Simulation summary

crystal	space group	case	method	remark	result	measured
WO2	No. 194	-	HSE06@PBE	-	computed minimum direct band gap 2.261 eV	-
CdGeO2	No. 99	-	rev-vdW-DF2	doubtful: the cell is unstable against strain in DFT	C11 -33.35 GPa; C12 150.4 GPa; C13 29.15 GPa; C33 28.14 GPa; C44 -37.01 GPa	-
Ru3Ir	No. 25	+1.5% biaxial strain in the (010) plane, other dimensions held	PET-MAD-S 1.6 (machine-learned potential)	-	ΔE vs. the undeformed cell 11.59 meV atom⁻¹; average of the two in-plane principal stresses (tension taken as positive) 8.738 GPa	-
Pb2ZrTiO6	Pmm2	started as Pm	mBJ	-	computed minimum direct band gap 2.900 eV	-
Ti3Ta2Ru4Cu	No. 99	+0.8% biaxial strain in the (001) plane	DFT-PBEsol	-	relative change in the (001) interplanar spacing -0.745 %	-
CsCl-type PtMn	-	-	DFT-PBEsol	not the ground state	ρ 14.27 g/cc; mean nearest-neighbour distance 2.663 angstrom; a-axis lattice constant 3.075 angstrom; average Pt-site bond length (8 nearest neighbors) 2.663 angstrom	-
K	Im-3m	-	SevenNet-0 (machine-learned potential)	-	mean atomic volume 75.7 Å^3/atom	volume 72.23 Å³/atom (78 K, diffraction)
BaFCl	No. 129	+1.5% biaxial strain in the (001) plane	DFT-PBEsol	-	mean atomic volume 22.8 Å^3/atom	unstrained BaFCl (P4/nmm): volume 23.56 Å³/atom (diffraction)
CoMgAl4O8	F-43m	-	DFT-PBEsol	-	formation energy -2.77 eV/atom	-
t-ZrO2	-	-1.2% biaxial strain in the (001) plane	CHGNet 0.3.0 (machine-learned potential)	-	mean atomic volume 11.5 Å^3/atom	unstrained ZrO2 (P42/nmc): volume 11.13 Å³/atom (diffraction)
Pd2In3	No. 164	-	DFT-PBEsol	-	ρλ along the c-axis 19.02 10⁻¹⁶ Ω m²	-
AgPdCuBi	P3m1	-	DFT-r2SCAN	doubtful: it includes the strain energy of another functional's geometry	formation energy 0.24 eV/atom	-
Y2Ge2Te5	No. 156	P3m1 order with 36% unlike pairs	PET-MAD-S 1.6 (machine-learned potential)	doubtful: it includes the strain energy of another functional's geometry	ΔE relative to the P-3m1 ordered structure (29% unlike pairs) 14.23 meV atom⁻¹	-
La2CoTiO6	P4/mmm	-	DFT-PBE	doubtful: it includes the strain energy of another functional's geometry	formation energy -2.86 eV/atom	-
chalcopyrite BeSiN2	-	-	PET-OMat-S+D3(BJ) (machine-learned potential)	-	mean atomic volume 8.3 Å^3/atom	BeSiN2 (Pna21): volume 8.36 Å³/atom (diffraction)
HfZr2O6	No. 139	at 6 GPa	DFT-PBE	doubtful	harmonic average of the effective mass of holes over crystal directions 0.714 m₀	-
Pt5PdGe2Si	Amm2	-1.5% uniaxial strain along [010]	DFT-r2SCAN	-	mean atomic volume 15.1 Å^3/atom	-
Lu3CuS3Te2	No. 189	-1.5% biaxial strain in the (10-10) plane	DFT-PBE	-	mean atomic volume 36.0 Å^3/atom	-
FeCoNi2B4	Cm	-	DFT (LDA)	doubtful: it includes the strain energy of another functional's geometry	ΔE relative to the Pmm2 ordered structure (60% unlike pairs) -4.932 meV atom⁻¹	-
Ti3Nb2N5	Immm	-1% biaxial strain in the (001) plane	DFT-r2SCAN	-	mean atomic volume 9.9 Å^3/atom	-
ordered PbS0.5Se0.5	No. 227	-	DFT (LDA)	doubtful: it includes the strain energy of another functional's geometry	relative energy vs. Pmm2 ordering -13.18 meV atom⁻¹	-
TiWCN	P3m1	-	rSCAN	-	D(E) averaged from about 0.2 eV below to about 0.2 eV above E_F 0.138 states/eV per atom; degree of spin polarisation around E_F -28.23 %; maximum local spin moment 0.560 μB	-
HgTiNSb	No. 156	-	DFT-r2SCAN	doubtful	D(E) averaged from about 0.2 eV below to about 0.2 eV above E_F 0.098 states/eV per atom	-
B2 IrAl	Pm-3m	at 4 GPa	DFT-PBE	doubtful	D(E) averaged from about 0.2 eV below to about 0.2 eV above E_F 0.241 states/eV per atom	-
TiWMoAl	No. 216	-	SevenNet-l3i5 (machine-learned potential)	-	Voigt–Reuss–Hill shear modulus 43.11 GPa; Hill Young's modulus E_H 120.1 GPa; C11 218.9 GPa; C12 172.4 GPa; C44 65.12 GPa; VRH Poisson's ratio 0.393	-
ordered Si2.75Ge0.25N4	No. 1	+1% uniaxial strain along [001]	DFT-r2SCAN	-	a-axis lattice constant 5.635 angstrom; lattice constant b 7.783 angstrom; lattice constant c 7.861 angstrom; ρ 3.377 g/cc; mean nearest-neighbour distance 1.732 angstrom; smallest first-neighbour distance of nitrogen 1.714 angstrom	-
NaCl-type LiI	-	at 3 GPa	HSE06@PBE	-	computed minimum direct band gap 5.778 eV	LiI (NaCl structure, Fm-3m) at ambient pressure: band gap 6.1 eV
wurtzite MgO	No. 186	+2% biaxial strain in the (10-10) plane	PET-OMAD-S (machine-learned potential)	-	ΔE vs. the undeformed cell 4.252 meV atom⁻¹; average of the two in-plane principal stresses (tension taken as positive) 2.937 GPa	-
Ba2ZrTiO6	No. 123	-	DFT (LDA)	-	harmonic average of the effective mass of holes over crystal directions 1.245 m₀	-
InGaAsSb	Pmm2	-	HSE06+D3(BJ)	doubtful: the step to a band edge, which was taken from another method's bands, may not hold here	computed band-gap energy 0.00 eV	-
B2 TaRu	-	-	DFT-PBEsol	doubtful: the cell is unstable against strain in DFT	C11 151.0 GPa; C12 344.7 GPa; C44 91.52 GPa	-
WN	No. 194	-	DFT-PBEsol	-	C13 312.7 GPa; C33 521.0 GPa; C44 89.98 GPa; VRH Poisson's ratio 0.361; speed of sound (longitudinal, polycrystalline) 5.814 km/s; S-wave velocity of the polycrystalline material 2.712 km/s	-